Simulation summary

When K3Sb (space group P63/mmc) (+1% biaxial strain in the (0001) plane) is calculated with PBEsol, the lowest optical phonon frequency at Γ (imaginary shown as negative) is 36.30 cm^-1.
We ran MACE-MPA-0+D3(BJ) (machine-learned potential) on ordered Ge₀.₅Si₀.₅O₂ (space group Cmmm) and found that its E_form is -2.38 eV atom⁻¹.
When ordered TiSi₀.₅Ge₀.₅ (space group P2/m) is calculated with PBE, the N(E) within ~0.2 eV of EF is 0.594 states/eV per atom and the average Fermi velocity is 3.360 10⁵ m/s.
When InBSb2 (space group P3m1) is calculated with LAK, the N(E) within ~0.2 eV of EF is 0.203 states/eV per atom and the average Fermi velocity is 4.688 10⁵ m/s.
When ZrPt₂NiSi₄ (space group Pm) (ε_[001] = -1.2%, uniaxial) is calculated with PBE, the atomic volume is 15.7 Å3/atom.
We ran PET-OMAD-S (machine-learned potential) on zinc silicon nitride (space group P6̄m2) (remark: without LO-TO splitting) and found that its maximum zone-center phonon frequency (no LO-TO splitting) is 642 cm^-1.
We ran PBE+U on Ag₈CrO₆ (space group P6₃cm) and found that its E_form is -0.55 eV atom⁻¹.
When ordered Mg₀.₃₇₅Zn₀.₆₂₅S (space group Pm) is calculated with PBEsol, the calculated minimum direct band gap is 2.544 eV.
When tungsten disulfide (space group P6₃/mmc) ((0001) biaxial strain, ε = +4.5%) is calculated with HSE06@PBE (remark: doubtful: the step to a band edge, which was taken from another method's bands, may not hold here), the calculated VBM–CBM gap is 0.91 eV. In the lab, unstrained WS2 (layer-type, P63/mmc) shows a band gap of 1.35 eV.
We ran PBEsol on YAl₂Si₂ (space group P3̄m1) and found that its unit-cell edge length a is 4.176 angstrom, its c is 6.494 angstrom, its mass density is 3.369 g/cm3 and its average distance from each atom to its closest neighbor is 2.581 angstrom. When it is measured, a = 4.195, c = 6.581 Å (powder, X-ray diffraction).
When TaNbSe₅ (space group Pm) is calculated with PBEsol, the atomic volume is 27.6 Å3/atom.
We ran SevenNet-l3i5 (machine-learned potential) on Cs₂LiOs₂O₆ (space group R3̄) (remark: doubtful: it relaxed to a cell whose proportions differ from the given one's by over 8%) and found that its lowest optical phonon frequency at Γ (imaginary shown as negative) is 31.34 cm^-1.
When HfVWC₂ (space group R3m) is calculated with RPBE (remark: doubtful: it includes the strain energy of another functional's geometry), the E_form is -0.42 eV atom⁻¹.
We ran PBEsol on ordered Sn₀.₂₅Si₀.₂₅Ge₀.₅ (space group Fmm2) ((001) biaxial strain, ε∥ = +3%, ε⊥ = 0) and found that its average distance from each atom to its closest neighbor is 2.501 angstrom, its smallest first-neighbour distance of silicon is 2.463 angstrom and its largest Si–ligand distance in the first coordination shell is 2.613 angstrom.
We ran PBEsol+D3(BJ) on cadmium chloride (space group P4₂/mnm) (remark: doubtful: it includes the strain energy of another functional's geometry) and found that its E − E(Pnnm) is 10.83 meV atom⁻¹.
When ordered PbS₀.₇₅Te₀.₂₅ (space group P1) is calculated with PBE, the mass density is 7.533 g/cm3 and the average distance from each atom to its closest neighbor is 3.024 angstrom.
We ran rev-vdW-DF2 on CuMnSb (space group I4̄m2) and found that its net magnetic moment μ is 0.00 μ_B/atom.
We ran PBEsol on Ru4GeSi3 (space group R3) and found that its E_form is -0.59 eV atom⁻¹.
We ran MACE-MPA-0 (machine-learned potential) on LaAl₂BO₆ (space group R32) and found that its lowest optical phonon frequency at Γ (imaginary shown as negative) is 52.81 cm^-1.
We ran PBE+U on Sr5Ni2Cr3O14 (space group C2/m) and found that its E_form is -2.30 eV atom⁻¹.
We ran GW (G0W0@PBE) on hexagonal zinc selenide and found that its calculated minimum direct band gap is 2.396 eV. In experiments on it, the band gap is 2.8 eV (wurtzite, 0 K, direct).
We ran PET-OMAD-S (machine-learned potential) on YPb2TaO6 (space group Amm2) (+3% uniaxial strain along [010]) and found that its atomic volume is 15.5 Å3/atom.
When InGaAl2Se6 (space group R3) is calculated with MACE-MPA-0 (machine-learned potential) (remark: without LO-TO splitting), the maximum zone-center phonon frequency (no LO-TO splitting) is 255 cm^-1.
We ran MACE-MPA-0 (machine-learned potential) on In₃PAsN (space group Pm) and found that its lowest optical phonon frequency at Γ (imaginary shown as negative) is 46.08 cm^-1.